First-principles data

Formula; Symmetry; System; observed; Method; Remark; Result
FeCrNbTa(1 1 0); P4mm; t_film = 8.6 Å; -; HISS; -; net spin moment 0.62 μB/atom
Sn2GeSi; P63mc; neutral silicon antisite on the tin site (next to 1 Si and 3 Sn), 32-atom host supercell, chemical potentials taken from the elemental phases; -; revTPSS; doubtful: it includes the strain energy of another functional's geometry; E_f -0.06 eV
GaZnIrTi; F-43m; -; -; DFT (PBEsol); -; minimum optical phonon frequency ω_min at the Γ point (imaginary modes negative) 118.5 cm^-1
half-Heusler PtTiGe; -; molybdenum atom occupying a platinum lattice site, 1 of 8 replaced; -; DFT (PBEsol); doubtful: the moment doesn't fit the electron count, so bands are partly filled on this k-mesh; "total spin magnetic moment of the cell 2.754 μ_B; max. atomic spin moment ms 0.432 μ_B"
Fe3Co4; -; (001) film, about 10 Å thick ({100} on the underlying cubic axes); -; HISS; -; net spin moment 2.30 μB/atom
GaGeSe; R-3m; 2D sheet, 1 monolayer; -; PET-OMat-S+D3(BJ) (machine-learned potential); -; formation energy per atom -0.32 eV atom⁻¹
Pt2TaW; C2/m; -; -; DFT (r2SCAN); -; electronic DOS in a window of about ±0.4 eV centered on the Fermi energy 0.618 states/eV per atom
Ga8P3As3Sb2; Amm2; -; -; HSE12; -; "calculated max. energy gap near EF 1.351 eV; calculated E_gap (HOMO-LUMO) 1.351 eV"
Hg; P63/mmc; -; Hg (P21/c): volume = 45.13 Å³/atom (diffraction); DFT (PBEsol); -; atomic volume 23.5 Å^3/atom
AlAu2Y3; P4/mmm; -; -; mBEEF; -; electronic DOS in a window of about ±0.4 eV centered on the Fermi energy 0.492 states/eV per atom
W3HfN2; P4mm; neutral tungsten-site vacancy (site 3 of 3), 24 atoms/cell; -; optPBE-vdW; -; electronic DOS in a window of about ±0.4 eV centered on the Fermi energy 0.474 states/eV per atom
Sr3Ca3As4P2; P-62m; -; -; MACE-MPA-0 (machine-learned potential); -; "GH 27.56 GPa; VRH-averaged elastic modulus E 69.10 GPa; second-order elastic constant C11 82.26 GPa; second-order elastic constant C12 34.39 GPa; second-order elastic constant C13 23.39 GPa; second-order elastic constant C33 94.17 GPa"